Calculated properties

Crystal & Symmetry & System & Method & Remark & Result & experimental value \\
\hline
ScAlO3 & Cm & - & PBEsol & doubtful & mh* (harmonic average over directions) 3.211 m0 & - \\
SnPb3S4 & P4/mmm & +2.4% biaxial strain in (110), no Poisson relaxation & LAK & - & E_strained − E_unstrained 12.75 meV atom⁻¹; average of the two in-plane principal stresses (tension taken as positive) 2.867 GPa & - \\
LuLi2Cl5 & I4/m & - & r2SCAN & - & electron band mass 1.09 m0 & - \\
AsAl2BN4 & Cm & at 6 GPa & PBE0@PBE & - & calculated Eg (direct) 3.623 eV & - \\
AlInS3 & Cm & - & PBEsol & - & cell volume per atom 20.6 A^3/atom & - \\
ScGaAl2N4 & Pm & - & revTPSS & - & mh* (harmonic average over directions) 3.093 m0 & - \\
CuO & P63/mmc & P = 2 GPa & PBE+D3(BJ) & - & cell volume per atom 12.0 A^3/atom & CuO (C2/c) at ambient pressure: volume 10.11 Å³/atom (diffraction) \\
YLa & R-3m & - & PET-OMat-S (machine-learned potential) & - & C44 21.38 GPa; VRH Poisson's ratio 0.216; aggregate compressional wave velocity VP 3.245 km s⁻¹; isotropic aggregate VS 1.952 km s⁻¹; θD from the mean sound velocity 197.5 K & - \\
Nb2TaP3 & Cm & - & PBE & - & cell volume per atom 16.0 A^3/atom & - \\
In3As2Sb & I-4m2 & - & r2SCAN & - & cell volume per atom 30.7 A^3/atom & - \\
MoW3VC4N & Cm & +0.75% uniaxial strain parallel to [100] & PBEsol & - & calculated energy band gap 0.00 eV & - \\
cuprostibite (Cu2Sb) & - & - & MS2 & - & DOS near EF (about ±0.2 eV) 0.307 states/eV per atom & - \\